Computed values

Within mBEEF, CsSnSb [R3m, No. 160] is found to have a calculated minimum direct band gap of 0.429 eV.

ordered In₀.₄Al₀.₆P [I4̄m2, No. 119] (pressurized to 3 GPa) was studied in LDA (remark: without LO-TO splitting), where its highest optical phonon frequency at Γ equals 465 cm⁻¹.

TeSbI [P3m1] was studied in rVV10, where its E_f equals -0.42 eV per atom. As measured, TeSbI (C2/m) has a formation enthalpy of -55.9 kJ/mol, or -0.193 eV per atom (at 298 K, by electromotive force measurements).

Within HSE06, CsRbAu2F8 [Imm2] (remark: doubtful: it includes the strain energy of another functional's geometry) is found to have an enthalpy of mixing ΔH_mix from the Immm end members CsAuF₄ and RbAuF₄ of 2.256 meV per atom.